{"formula": "(112̄0) rhombohedral chromium gallium carbide surface", "sg": "#166", "case": "7.1 Å slab", "xc": "HSE06", "calculated bandgap energy [eV]": 0.00, "observed": "bulk Cr2GaC (Cr2AlC type, P63/mmc): band gap 0 eV (a metal, no gap)"}
{"formula": "YbTl3", "sg": "Pm-3m", "xc": "r2SCAN", "volume per atom [Å³/atom]": 27.0}
{"formula": "trigonal MnCr₂O₈ (manganese chromium oxide)", "sg": "#147", "case": "2D sheet, 2 layers thick", "xc": "r2SCAN+rVV10", "largest atomic spin magnetic moment [Bohr magnetons]": 2.518}
{"formula": "cubic copper(I) tetracyanoborate", "sg": "#215", "case": "Au on the B site, 1/4 substitution", "xc": "optB88-vdW", "calculated largest gap near EF [eV]": 1.612, "calculated ε(lowest unoccupied) − ε(highest occupied) [eV]": 1.612}
{"formula": "B19 TiPd", "sg": "Pmma", "case": "(100) surface, 9.1 Å film", "xc": "HSE06", "E_vac − EF [eV]": 4.06}
{"formula": "(100) monoclinic Pt-Cu compound Pt₃Cu₄ surface", "sg": "#12", "case": "10.4 Å slab", "xc": "r2SCAN", "E_vac − EF [eV]": 4.81}
{"formula": "tetragonal Ca-Zn-Al compound CaZn₄Al₂", "sg": "#139", "case": "neutral Ca vacancy defect, 28-atom host supercell, chemical potentials taken from the elemental phases", "xc": "MS-PBEl", "remark": "doubtful: it includes the strain energy of another functional's geometry", "E_form [eV]": 1.46}
{"formula": "cubic Mg₂Pt₆B (magnesium platinum boride)", "sg": "#225", "case": "Ag on the Mg site, 1/8 substitution", "xc": "HSE06", "density of states within about 0.4 eV of the Fermi energy [states/eV per atom]": 0.412}
{"formula": "Cr3Si-type Nb₃Pt", "case": "Si on the Pt site, 1/8 substitution", "xc": "SCAN+rVV10", "density of states within about 0.4 eV of the Fermi energy [states/eV per atom]": 0.883}
{"formula": "monoclinic MgZn₂S₂Se", "sg": "#8", "case": "neutral Zn vacancy defect (next to 2 S and 2 Se), 36-atom host supercell, chemical potentials taken from the elemental phases", "xc": "r2SCAN", "E_form [eV]": 4.42}
{"formula": "trigonal YSc₄AlN₆ (yttrium scandium aluminum nitride)", "sg": "#156", "xc": "optB86b-vdW", "formation enthalpy [eV per atom]": -1.93}
{"formula": "rhombohedral Hf₉Se₂S₁₆", "sg": "#160", "case": "two solute atoms far from each other", "xc": "HSE06+D3", "calculated largest gap near EF [eV]": 1.847, "calculated ε(lowest unoccupied) − ε(highest occupied) [eV]": 1.847, "pair interaction energy E_int (negative values indicate attraction) [eV]": -0.004}
{"formula": "(100) orthorhombic ordered In₀.₆Ga₀.₄P₀.₂Sb₀.₈ surface", "sg": "#44", "case": "8.8 Å slab", "xc": "r2SCAN", "E_surf [J m⁻²]": 0.43}
{"formula": "trigonal Y₃PdZn₃Si₂ (yttrium palladium zinc silicide)", "sg": "#157", "case": "neutral Zn vacancy defect, periodic cell with 27 atoms", "xc": "LDA", "density of states within about 0.4 eV of the Fermi energy [states/eV per atom]": 0.445}
{"formula": "tetragonal Pd-Au-Ag compound Pd₄Au₄Ag", "sg": "#139", "xc": "PET-MAD-S 1.6 (machine-learned potential)", "remark": "without LO-TO splitting", "highest-frequency Γ mode without LO–TO splitting [1/cm]": 167}
{"formula": "orthorhombic ordered Sn₀.₅Si₂Ge₁.₅C", "sg": "#44", "xc": "HSE06", "calculated bandgap energy [eV]": 0.00}
{"formula": "orthorhombic ordered CsAg₂Br₀.₅Cl₂.₅", "sg": "#38", "xc": "SevenNet-l3i5 (machine-learned potential)", "volume per atom [Å³/atom]": 34.1}
{"formula": "monoclinic Ca₂MnSbO₆", "sg": "#12", "case": "neutral H interstitial, 40-atom host supercell, chemical potentials taken from the elemental phases", "xc": "PBEsol", "remark": "not the ground state", "E_form [eV]": 3.03}
{"formula": "(112̄0) rhombohedral ordered AlP₀.₄Sb₀.₆ surface", "sg": "#160", "case": "8.3 Å slab", "xc": "PET-OMat-S+D3(BJ) (machine-learned potential)", "E_surf [J m⁻²]": 0.73}
{"formula": "CdS", "sg": "R3m", "case": "(11-20) surface, 10.3 Å film", "xc": "r2SCAN+D3(BJ)", "electron affinity χ [eV]": 4.16, "observed": "CdS (P63mc): electron affinity 4.8 eV (single crystal, photoemission)"}
{"formula": "monoclinic MgPbSn₄Se₆ (magnesium lead tin selenide)", "sg": "#10", "case": "neutral Sn vacancy defect (site 2 of 2), 24-atom host supercell, chemical potentials taken from the elemental phases", "xc": "WC", "remark": "doubtful: it includes the strain energy of another functional's geometry", "E_form [eV]": 1.02}
{"formula": "Ruddlesden-Popper barium orthostannate", "sg": "#139", "xc": "DD-PBE0", "calculated largest gap near EF [eV]": 5.110, "calculated ε(lowest unoccupied) − ε(highest occupied) [eV]": 5.110}
{"formula": "tetragonal LaRhNiSi₂ (lanthanum rhodium nickel silicide)", "sg": "#119", "case": "(100) surface plane, 6.1 Å slab", "xc": "r2SCAN", "E_vac − EF [eV]": 3.81}
{"formula": "hexagonal La-Ir compound La₇Ir₃", "sg": "#186", "case": "neutral La vacancy defect (site 3 of 3), periodic cell with 40 atoms", "xc": "HSEsol", "density of states within about 0.4 eV of the Fermi energy [states/eV per atom]": 0.849}